DFT results

Compound, Space group, Case, Functional, Result, measured
sodium yttrium oxide (NaYO2), R3m, -, hybrid DFT (HSE06), theoretical VBM–CBM gap 5.5 eV, -
Ge2SSn2Te3, R3m, "under biaxial strain of +3% in the (0001) plane, other dimensions fixed", DFT (r2SCAN), strain energy E_s 15.58 meV/atom; mean in-plane stress (negative in compression) 2.720 GPa, -
pentalithium gallate (Li5GaO4), P2/m, -, DFT (LDA), theoretical VBM–CBM gap 3.9 eV, -
V4W, I4/m, -, DFT (PBEsol), second-order elastic constant C33 345.8 GPa; second-order elastic constant C44 38.53 GPa; Poisson's ratio ν_H in the Hill approximation 0.384; longitudinal sound speed in the polycrystalline material 5.540 km s⁻¹; transverse acoustic velocity v_T in polycrystalline form 2.408 km s⁻¹; Debye characteristic temperature from elastic data 340.1 K, -
CdIn4P4Se, R3m, -, PET-OMAD-S (machine-learned potential), "lowest Γ-point phonon frequency excluding acoustic modes (imaginary reported as negative) 31.91 cm⁻¹; mean κ_lat (T = 300 K) 13.58 W/(m K); κ_L (⊥ c, 300 K) 15.62 W/(m K); lattice thermal conductivity parallel to c (300 K) 9.513 W/(m K); κ_l,avg (300 K, no isotope scattering) 13.76 W/(m K)", -
InNSc2Y, P4/mmm, "+1.5% [110] uniaxial strain, lateral dimensions fixed", DFT (LDA), lowest Γ-point phonon frequency excluding acoustic modes (imaginary reported as negative) 110.7 cm⁻¹, -
ordered Ge0.5Si0.5O2, I4_1md, "+2% [110] uniaxial strain, lateral dimensions fixed", evGW@r²SCAN, theoretical VBM–CBM gap 6.4 eV, -
ordered HfZn0.5Cd0.5, P4/mmm, -, optB88-vdW, mean atomic volume 19 Å3/atom, -
MoPt2Se4Te2, P-3m1, -, r²SCAN+rVV10, formation enthalpy -0.4 eV atom⁻¹, -
Ir7W, Fm-3m, -, HSEsol, K_0 419 GPa, -
Ni2SeO, Fmmm, -, AM05, N(E) within ~0.4 eV of E_F 0.785 states/eV per atom, -
ilmenite sodium niobate, -, +1% (0001) biaxial strain, hybrid DFT (HSE06), theoretical minimum direct band gap 5.594 eV, "unstrained NaNbO3 (Pbcm): smallest direct gap = 4.45 eV (295 K, spectroscopic ellipsometry)"